Calculated properties

SOGGA predicts that Zn3CaMgO5 (space group No. 44) has a volume of 12.7 Å³ per atom.

SCAN+rVV10 gives GaNbO4 (space group F-43m) a volume of 24.8 Å³ per atom. As measured, GaNbO4 (C2) has a volume of 12.59 Å³/atom (diffraction).

vdW-DF gives MgGeP2 (space group No. 122) a volume of 23.8 Å³ per atom.

mBEEF predicts that Al2NP (space group No. 156) (pressurized to 1.5 GPa) has a volume of 14.7 Å³ per atom.

PET-MAD-S 1.6 (machine-learned potential) predicts that Cd4Mg2S3Se3 (space group No. 156) (-1% equibiaxial strain in (0001)) has a volume of 25.9 Å³ per atom.

GGA-PBEsol predicts that SnPtPdSc (space group No. 216) has a volume of 17.2 Å³ per atom.

HISS gives AlInSb2 (space group No. 59) (remark: doubtful: it relaxed to a cell whose proportions differ from the given one's by over 8%) a volume of 24.9 Å³ per atom.

r²SCAN predicts that RhSn2 (space group I4/mcm) (+1% biaxial strain in the (001) plane) has a volume of 20.0 Å³ per atom. In the lab, unstrained RhSn2 (I4/mcm) shows a volume of 19.25 Å³/atom (diffraction).

SevenNet-0 (machine-learned potential) gives In2Zn2CdO6 (space group No. 160) (+3% equibiaxial strain in (11-20)) a volume of 14.4 Å³ per atom.

GGA-PBEsol predicts that cubic Na3Sb (space group Fm-3m) (-0.5% uniaxial strain along [001]) has a volume of 25.7 Å³ per atom. When unstrained Na3Sb (P63/mmc) is measured, the volume is 29.48 Å³/atom (diffraction).

HSE12s gives InAg3Ca2 (space group No. 8) a volume of 25.0 Å³ per atom.

HSE predicts that Al3CuRh2 (space group No. 65) has a volume of 13.2 Å³ per atom.

vdW-DF-cx predicts that LaLu3Te4F4 (space group Imm2) has a volume of 21.0 Å³ per atom.

r2SCAN+SOC predicts that TiTaNbRu3 (space group P3m1) has a volume of 15.3 Å³ per atom.

rMS-RPBEl predicts that CaS2 (space group I4/mcm) has a volume of 22.0 Å³ per atom.

r²SCAN gives Tl2Na2Se5S (space group No. 8) (remark: doubtful: it relaxed to a cell whose proportions differ from the given one's by over 8%) a volume of 28.9 Å³ per atom.